WC run on CdAg3 intermetallic (Pm-3m, No. 221) finished: mean density of states in a window of roughly ±0.2 eV centred on E_F = 0.267 states/eV per atom, mean Fermi speed = 12.72 10⁵ m/s
r2SCAN run on Sr4Ni3PdIn4 intermetallic (Pm, No. 6), biaxial ε_∥ = -2%, (010) plane (remark: doubtful) finished: E(ε) − E(0) = 4.968 meV/atom
r2SCAN+D3(BJ) run on dicalcium nitride (Ca2N) (R-3m, No. 166) (remark: without LO-TO splitting) finished: highest optical phonon frequency at Γ = 426 cm-1
SCAN+rVV10 run on mercury thallium aluminum chloride Hg2TlAlCl4 (Cm, No. 8) (remark: doubtful: it includes the strain energy of another functional's geometry) finished: enthalpy of formation = -1.2 eV atom⁻¹
r2SCAN run on Hf4AlC2As (P-6m2, No. 187) finished: calculated density = 10.80 g/cc, nearest-neighbor distance averaged over all atoms = 2.431 angstrom, a-axis length = 3.338 angstrom, lattice parameter c = 13.38 angstrom, average distance from the Al site to its 12 nearest neighbors = 3.168 angstrom
PET-OMat-S (machine-learned potential) run on zirconium palladium silicide ZrPdSi (P-62m, No. 189) finished: G_Hill = 69.94 GPa, Young's modulus (Voigt–Reuss–Hill average) = 181.7 GPa, ΔE (vs. Pnma phase) = 42.89 meV/atom, VRH Poisson's ratio = 0.299, longitudinal wave velocity of the polycrystalline aggregate = 5.702 km s⁻¹, v_t (polycrystal) = 3.054 km s⁻¹
r2SCAN+SOC run on β-TaNO, 10 GPa finished: calculated direct band gap = 2.525 eV; vs measured: TaNO (P21/c) at ambient pressure: smallest direct gap 2.67 eV (powder, optical)
r2SCAN run on Ag5Al4 intermetallic (P-1, No. 2), +1.5% axial strain along [001] at fixed cross-section finished: mean density of states in a window of roughly ±0.2 eV centred on E_F = 0.208 states/eV per atom, E(ε) − E(0) = 1.945 meV/atom, uniaxial stress (+ tensile, − compressive) = 2.608 GPa
r2SCAN run on Fe3Ni intermetallic (Immm, No. 71), 2 GPa finished: mean density of states in a window of roughly ±0.2 eV centred on E_F = 0.778 states/eV per atom, mean Fermi speed = 3.392 10⁵ m/s, spin polarization near E_F = -65.46 %, largest atomic spin magnetic moment = 2.887 μB
PBEsol+DMFT run on TaRh2Al intermetallic (P4/mmm, No. 123), -3% strain applied along the [110] axis finished: max. long-lived d moment (PM state) = 0.000 μB, largest instantaneous d-shell magnetic moment = 1.185 μB, mass enhancement m*/m = 1.041
PET-MAD-S 1.6 (machine-learned potential) run on Ga2B2As3Sb (P3m1), +2% biaxial strain in the (10-10) plane, other dimensions held finished: E(ε) − E(0) = 10.07 meV/atom, average in-plane stress (tensile positive) = 3.944 GPa
HSE06 run on magnesium zinc cobalt sulfide MgZnCo4S8 (F-43m, No. 216) finished: calculated direct band gap = 2.534 eV
r2SCAN run on Ga4Al3NAs6 (R3m, No. 160), keeping the Ga4Al3NP6 lattice finished: calculated direct band gap = 0.362 eV
PET-OMat-S (machine-learned potential) run on yttrium rhodium phosphide YRh2P2 (P4/nmm, No. 129) finished: volume per atom = 16 Å3/atom
WC run on calcium scandium oxide Ca3Sc2O6 (I4/mmm, No. 139) finished: electron band mass = 1.49 m₀
r2SCAN+rVV10 run on Hf6Co4Cu5Au intermetallic (Amm2, No. 38) finished: calculated band-gap energy = 0.0 eV
LDA run on Cs2AgSbF6 (Fm-3m, No. 225), keeping the Cs2KSbF6 lattice finished: calculated direct band gap = 2.679 eV
HISS run on V2RhCo intermetallic (P4/mmm, No. 123), keeping the V2RhPt lattice finished: mean density of states in a window of roughly ±0.2 eV centred on E_F = 0.821 states/eV per atom, mean Fermi speed = 4.577 10⁵ m/s
r2SCAN run on NbAs2 (C2/m), -2% biaxial strain in the (100) plane finished: volume per atom = 18 Å3/atom; vs measured: unstrained NbAs2 (C2/m): volume 18.01 Å³/atom (295 K, diffraction)
PET-MAD-S 1.6 (machine-learned potential) run on Ti8Sn intermetallic (I4/mmm, No. 139) finished: enthalpy of formation = -0.1 eV atom⁻¹
DD-r2SCANH run on CsRbBr2F4 (R-3m, No. 166) finished: calculated band-gap energy = 7.4 eV
SCAN run on CaFe5 (P6/mmm) finished: net spin moment = 2.2 Bohr magnetons per atom
PBEsol run on AgInSTe (R3m, No. 160) finished: bulk modulus = 51 GPa
HSE06 run on BaMg2P2O8 (P-3), -3% biaxial strain in the (0001) plane finished: electron band mass = 0.51 m₀